Simulation summary

GaInSiGeO7 in P1 was studied in r2SCAN, where its calculated smallest direct gap equals 3.604 eV.

Experiment gives unstrained SiC (cubic, F-43m) a smallest direct gap of 6.0 eV (300 K). 3C-SiC in F-43m (+2% biaxial strain in the (111) plane) was studied in rSCAN, where its calculated smallest direct gap equals 4.879 eV.

Experimentally, YTaO4 (C2/c) has a band gap of 5.0 eV (transmittance). Within WC, YTaO4 in Cmmm is found to have a calculated smallest direct gap of 2.632 eV.

TiSnS4 in P-3m1 (biaxially strained by +2.4% in the (0001) plane, cell otherwise fixed) was studied in GW (G0W0 from PBE), where its calculated smallest direct gap equals 1.483 eV.